First-principles data

Sr2V3O9 [Cc]
functional: r2SCAN
volume: 13.2 Å³ per atom

RbCu2VS4 [Ama2]
functional: r2SCAN
volume: 22.9 Å³ per atom
experiment: volume = 22.71 Å³/atom (293 K, diffraction)

monoclinic Zn3Ta2O8 [C2/c, monoclinic]
functional: r2SCAN
lattice thermal conductivity in its best direction at 300 K by the Boltzmann equation in r2SCAN: 6.42 W/(m K)

Ga2AlAsSe3 [Cm]
functional: r2SCAN
lattice thermal conductivity in its best direction at 300 K by the Boltzmann equation in r2SCAN: 15.04 W/(m K)
rise in the lattice thermal conductivity in r2SCAN at 300 K with one isotope of each element: 4.3 %

tetragonal Al2SeS2 (310) surface [I41md, tetragonal]
functional: r2SCAN
surface energy: 0.52 J/m²

Ni3Pd4 [C2/m]
functional: r2SCAN
density: 10.73 g/cm³
energy above competing phases: 50 meV/atom
cohesive energy: 4.30 eV/atom
states at Fermi level: 1.01 per eV per atom

Tl2Ag2SnTe4 [Fmm2]
functional: AMSET without the carriers' screening of phonons (r2SCAN's bands fitted to HSE06's, with spin-orbit coupling)
share of polar phonons in the pure crystal's scattering of holes at 600 K: 98 %
ratio of the best axis's peak power factor with holes at 600 K by AMSET to the worst axis's at that doping: 4.0
peak power factor with holes at 600 K by AMSET along the best axis: 6.6 μW/(cm K²)
conductivity with 10¹⁹ holes per cm³ at 600 K by AMSET: 18 S/cm
mobility with 10¹⁹ holes per cm³ at 600 K by AMSET: 11 cm²/(V s)

orthorhombic In4AsP3 [Amm2, orthorhombic]
functional: r2SCAN
volume: 26.4 Å³ per atom

Ba4Bi2O [I4mm], temperature: 600, bands: hse06, carriers: holes, doping: 19
functional: AMSET without the carriers' screening of phonons (r2SCAN's bands fitted to HSE06's, without spin-orbit coupling)
mobility of holes at 600 K by AMSET: 18 cm²/(V s)
mobility of holes at 600 K by AMSET along the second-best axis: 27 cm²/(V s)
share of polar phonons in the pure crystal's scattering of holes at 600 K: 97 %
rate at which polar phonons scatter holes in the pure crystal at 600 K: 238.3 per ps
mobility with 10¹⁹ holes per cm³ at 600 K by AMSET: 18 cm²/(V s)
conductivity with 10¹⁹ holes per cm³ at 600 K by AMSET: 28 S/cm

orthorhombic LuY3N4 [Cmmm, orthorhombic], gap: own, wavelength: 365, period: 100, width: 30, height: 150
functional: r2SCAN, with independent particles
film's refractive index n at 365 nm: 2.60
film's extinction coefficient k at 365 nm: 0.92

Ag2Au2In [C2/c], (010) surface
functional: r2SCAN
surface energy: 0.79 J/m²

tetragonal Ag2HgGeTe4 [I-4, tetragonal]
functional: r2SCAN
free path beyond which half of the heat is carried at 300 K by the Boltzmann equation in r2SCAN: 34.0 nm
share of the heat-carrying phonons' scattering that is by four-phonon collisions at 300 K by the Boltzmann equation in r2SCAN: 29.9 %

half-Heusler FeTiTe
functional: PBEsol
formation energy: -0.58 eV per atom

tetragonal MnCo2Ga3 [P4/mmm, tetragonal]
functional: r2SCAN
width of the hyperbolic range of photon energy: 0.00 eV
chroma C*: 3
lightness L*: 74
redness a*: 0.00
yellowness b*: 3
least plasma energy over polarisations: 3.27 eV

rhombohedral Sc4HfN5 [R-3m, rhombohedral]
functional: r2SCAN, from the Fermi surface
mean plasma frequency: 4.18 eV

rhombohedral Sn8Te7Se [R3m, rhombohedral]
functional: r2SCAN+rVV10
free path beyond which half of the heat is carried at 300 K by the Boltzmann equation in r2SCAN: 5.3 nm
share of the heat-carrying phonons' scattering that is by four-phonon collisions at 300 K by the Boltzmann equation in r2SCAN: 20.6 %

Sc6SbS5 [C2/m]
functional: the bands' velocities (r2SCAN, with PBEsol's spin-orbit correction)
plasma energy in r2SCAN: 3.69 eV

TaPt2 [Cmcm]
functional: r2SCAN
root-mean-square Fermi velocity: 5.74 10⁵ m/s
plasma frequency along a: 3.89 eV
plasma frequency along b: 4.42 eV
plasma frequency along c: 4.66 eV

Sc4C [P-3m1], (01-13) surface
functional: r2SCAN
remark: perhaps lowered by a distortion
surface energy: 1.19 J/m²

orthorhombic CBTSe (011) surface [Ama2, orthorhombic]
functional: r2SCAN+rVV10
remark: may be polar
surface energy: 0.53 J/m²

tetragonal Fe2Zn [I4/mmm, tetragonal]
functional: r2SCAN+rVV10, from the optical spectrum
plasma energy of the free electrons: 6.72 eV

orthorhombic RbAs [P212121, orthorhombic]
functional: strained cells' stresses (r2SCAN)
longitudinal modulus, as AMSET was given it: 27 GPa

tetragonal ScIn3S6 [I41/amd, tetragonal], wavelength: 580, thickness: 500, diameter: 5, bias: 0, gap: HSE06, bands: semilocal
functional: AMSET (on r2SCAN's bands)
mobility of electrons in the photodiode: 112.4 cm²/(V s)
mobility of holes in the photodiode: 13.8 cm²/(V s)

triclinic Sn2Si2O7 [P-1, triclinic]
functional: r2SCAN+rVV10
formation energy: -2.38 eV per atom